Calculated properties

vdW-DF3-opt2 gives monoclinic HfO2 (P21/c) a lattice constant a of 5.109 Å, a lattice constant b of 5.199 Å, a lattice constant c of 5.280 Å and a cell angle β of 99.41 degrees. Experiment gives it a = 5.116, b = 5.172, c = 5.295 Å (on the paper's own axes).
RPBE predicts that karrooite (MgTi2O5) (Cmcm) has an elastic constant C33 of 223 GPa, an elastic constant C44 of 66.9 GPa and an elastic constant C66 of 50.5 GPa.